Computed values

HSE06 predicts that SiO2 [No. 1] (under uniaxial strain of +2% in the [100] direction, other dimensions fixed) has a calculated minimum direct band gap of 7.495 eV, an elastic strain energy of 2.640 meV atom⁻¹ and a uniaxial normal stress (compression negative) of 2.783 GPa. Measurements on unstrained SiO2 (P42/mnm) find an optical gap of 8.75 eV (single crystal, 290 K, optical absorption threshold).